First-principles data

r2SCAN meta-GGA gives rhombohedral intermetallic Ru6Al (R-3, rhombohedral) a density ρ of 10.66 g/cm³, a mean nearest-neighbor separation of 2.550 Å, a cell parameter a of 11.24 Å, a c of 2.705 Å and a mean distance d_avg of the 14 nearest atoms from the Ru site of 2.833 Å.
r2SCAN meta-GGA predicts that Tl3Bi3Te5Se (Cm) has a density ρ of 7.689 g/cm³, a mean nearest-neighbor separation of 3.146 Å, a cell parameter a of 7.700 Å, a b of 13.33 Å, a c of 8.630 Å and a conventional unit-cell parameter β of 107.4 degrees.
DFT (PBEsol) gives CrCu5As (P4/mmm) (remark: not the ground state) a density ρ of 7.877 g/cm³, a mean nearest-neighbor separation of 2.510 Å, a cell parameter a of 3.648 Å, a c of 7.045 Å and an average first-shell bond length around the Cu site of 2.569 Å.
HSE06 hybrid DFT gives triclinic SnHgZn2Te2Se2 (P1, triclinic) a density ρ of 6.051 g/cm³, a mean nearest-neighbor separation of 2.601 Å, a cell parameter a of 5.806 Å, a b of 6.474 Å, a c of 7.312 Å and a mean distance d_avg of the 4 nearest atoms from the Sn site of 2.948 Å.
Experiment gives LaCoO3 (Pm-3m) a = 3.82 Å (diffraction). Experiment gives LaCoO3 (perovskite, R-3c) a density of 7.3 g/cm³ (from unit-cell volume). r2SCAN meta-GGA predicts that cubic LaCoO3 has a density ρ of 7.365 g/cm³, a mean nearest-neighbor separation of 2.064 Å, a cell parameter a of 3.813 Å and a mean distance d_avg of the 6 nearest atoms from the Co site of 1.906 Å.
r2SCAN meta-GGA gives tetragonal calcium rhodium oxide (CaRhO) (P4_2/mmc, tetragonal) a density ρ of 5.656 g/cm³, a mean nearest-neighbor separation of 2.118 Å, a cell parameter a of 3.871 Å, a c of 6.231 Å and a mean distance d_avg of the 2 nearest atoms from the O site of 1.935 Å.
r2SCAN meta-GGA gives tetragonal intermetallic Pd12InSn2 (I4/m, tetragonal) a density ρ of 11.40 g/cm³, a mean nearest-neighbor separation of 2.786 Å, a cell parameter a of 6.259 Å, a c of 12.11 Å and a mean distance d_avg of the 12 nearest atoms from the Pd site of 2.817 Å.
DFT (PBEsol) predicts that Mn3Pt (P63/mmc) has a density ρ of 13.01 g/cm³, a mean nearest-neighbor separation of 2.401 Å, a cell parameter a of 5.151 Å, a c of 4.000 Å and a mean distance d_avg of the 12 nearest atoms from the Pt site of 2.577 Å.
DFT (PBEsol) predicts that tetragonal yttrium zinc nitride (Y3ZnN) (P4/mmm, tetragonal) has a density ρ of 5.696 g/cm³, a mean nearest-neighbor separation of 2.526 Å, a cell parameter a of 3.494 Å, a c of 8.262 Å and an average first-shell bond length around the Y site of 2.439 Å.
DFT (PBEsol) predicts that orthorhombic intermetallic WCo5 (Cmmm, orthorhombic) has a density ρ of 12.14 g/cm³, a mean nearest-neighbor separation of 2.448 Å, a cell parameter a of 3.529 Å, a b of 10.51 Å, a c of 3.530 Å and a mean distance d_avg of the 12 nearest atoms from the W site of 2.508 Å.
HSE06 hybrid DFT gives trigonal lead strontium tantalum sulfide (Pb3SrTa2S9) (P-3m1, trigonal) a density ρ of 5.494 g/cm³, a mean nearest-neighbor separation of 2.542 Å, a cell parameter a of 6.870 Å, a c of 10.05 Å and an average first-shell bond length around the S site of 2.478 Å.
r2SCAN+D3(BJ) predicts that C7H8S (P21) has a density ρ of 1.262 g/cm³, a mean nearest-neighbor separation of 1.137 Å, a cell parameter a of 5.493 Å, a b of 4.828 Å, a c of 12.40 Å and a conventional unit-cell parameter β of 96.42 degrees.
rVV10 predicts that trigonal VTi4S6Se4 (P3m1, trigonal) has a density ρ of 4.070 g/cm³, a mean nearest-neighbor separation of 2.477 Å, a cell parameter a of 3.465 Å, a c of 29.45 Å and a mean distance d_avg of the 6 nearest atoms from the Ti site of 2.492 Å.
DFT (PBEsol) gives TaW7 (I4/mmm) a density ρ of 19.19 g/cm³, a mean nearest-neighbor separation of 2.736 Å, a cell parameter a of 4.475 Å, a c of 12.69 Å and a mean distance d_avg of the 8 nearest atoms from the W site of 2.741 Å.
r2SCAN+D3(BJ) gives SnHfS2Se2 (C2/m) a density ρ of 5.847 g/cm³, a mean nearest-neighbor separation of 2.598 Å, a cell parameter a of 13.74 Å, a b of 3.701 Å, a c of 6.523 Å and a conventional unit-cell parameter β of 117.3 degrees.
DFT (PBEsol) predicts that tetragonal intermetallic Hf2Ni2Au (P4/mbm, tetragonal) has a density ρ of 14.31 g/cm³, a mean nearest-neighbor separation of 2.549 Å, a cell parameter a of 6.914 Å, a c of 3.260 Å and a mean distance d_avg of the 6 nearest atoms from the Hf site of 2.618 Å.
HSE06 hybrid DFT gives MgZn3S2Se2 (Fmm2) a density ρ of 4.137 g/cm³, a mean nearest-neighbor separation of 2.402 Å, a cell parameter a of 7.934 Å, a b of 7.973 Å, a c of 11.23 Å and a mean distance d_avg of the 4 nearest atoms from the Zn site of 2.415 Å.
r2SCAN meta-GGA predicts that monoclinic intermetallic CoAu5 (C2/m, monoclinic) (remark: doubtful: the cell may not be fully relaxed) has a density ρ of 17.32 g/cm³, a mean nearest-neighbor separation of 2.778 Å, a b of 2.911 Å, a c of 7.978 Å, a conventional unit-cell parameter β of 114.2 degrees and a mean distance d_avg of the 12 nearest atoms from the Co site of 2.816 Å.
r2SCAN meta-GGA gives orthorhombic Cu2Ge2SSe3 (Cmmm, orthorhombic) a density ρ of 6.119 g/cm³, a mean nearest-neighbor separation of 2.567 Å, a cell parameter a of 7.542 Å, a b of 10.33 Å, a c of 3.771 Å and a mean distance d_avg of the 6 nearest atoms from the Cu site of 2.639 Å.
DFT (PBEsol) gives ScHfMn4 (P4/mmm) a density ρ of 9.007 g/cm³, a mean nearest-neighbor separation of 2.459 Å, a cell parameter a of 2.818 Å, a c of 10.29 Å and a mean distance d_avg of the 14 nearest atoms from the Hf site of 2.867 Å.
In the lab, SbTaO4 (stibiotantalite, Pna21) shows a density of 7.46 g/cm³. r2SCAN meta-GGA gives orthorhombic SbTaO4 (Cmc2_1, orthorhombic) a density ρ of 7.343 g/cm³, a mean nearest-neighbor separation of 1.958 Å, a cell parameter a of 3.929 Å, a b of 14.72 Å, a c of 5.735 Å and a mean distance d_avg of the 6 nearest atoms from the Ta site of 1.996 Å.
r2SCAN meta-GGA predicts that MgPd2Zn (P4/mmm) (P4/mmm order with 33% unlike pairs) has a density ρ of 8.510 g/cm³ and a mean nearest-neighbor separation of 2.654 Å.
r2SCAN meta-GGA predicts that Sc2TaMn2 (Cmmm) has a density ρ of 6.767 g/cm³, a mean nearest-neighbor separation of 2.718 Å, a cell parameter a of 3.138 Å, a b of 19.35 Å, a c of 3.078 Å and a mean distance d_avg of the 13 nearest atoms from the Mn site of 2.866 Å.
Measurements on GeS (amorphous) find a density of 3.31 g/cm³ (freshly precipitated powder). r2SCAN+rVV10 predicts that cubic GeS (F-43m, cubic) has a density ρ of 3.194 g/cm³, a mean nearest-neighbor separation of 2.605 Å, a cell parameter a of 6.016 Å and a shortest Ge nearest-neighbor distance of 2.605 Å.